We ran r²SCAN on HfZrSb (space group I4/mmm, #139) and found that its volume is 22.3 Å³/atom.
We ran r2SCAN+rVV10 on OsZn₁₆Sn₁₅Sb₁₆P₁₆ (space group P1, #1) and found that its volume is 26.1 Å³/atom.
When Sr₂ErBiO₆ (space group P2₁/c, #14) is calculated with r²SCAN, the volume is 14.7 Å³/atom.
We ran r²SCAN on inverse trirutile Cr₂TeO₆ and found that its volume is 10.4 Å³/atom. Measurements on it find a volume of 10.35 Å³/atom (diffraction).
When Hg₂CdSe₃ (space group Cc, #9) is calculated with r²SCAN, the volume is 29.3 Å³/atom.
When Ca₂Ni₉Ga (space group Cmmm, #65) is calculated with r²SCAN, the volume is 13.6 Å³/atom.
When NdPd₃Si₂ (space group Imma, #74) is calculated with r²SCAN, the volume is 17.1 Å³/atom.
We ran r²SCAN on Ba6VO8 (space group Fm-3m) and found that its volume is 20.1 Å³/atom.
We ran r2SCAN+rVV10 on BaInSb (space group P3m1, #156) and found that its volume is 35.8 Å³/atom.
We ran r²SCAN on La₄CoBr₅ (space group C2/m, #12) and found that its volume is 33.7 Å³/atom.
We ran r²SCAN on MgO and found that its volume is 9.3 Å³/atom. As measured, it has a volume of 9.35 Å³/atom (300 K, diffraction).
We ran r2SCAN+rVV10 on chalcopyrite CuAlS₂ (space group I4̄2d, #122) and found that its volume is 18.2 Å³/atom. In experiments on CuAlS2 (I-42d), the volume is 18.57 Å³/atom (diffraction).
We ran r²SCAN on YHf5N6 (space group C2/m) and found that its volume is 12.0 Å³/atom.
When Ba₂ZnGe₃ (space group Fmmm, #69) is calculated with r²SCAN, the volume is 27.4 Å³/atom.
When MnPt₅ (space group Cmmm, #65) is calculated with r²SCAN, the volume is 15.1 Å³/atom.
We ran r²SCAN on MgCd₂Se₃ (space group Cmc2₁, #36) and found that its volume is 28.0 Å³/atom.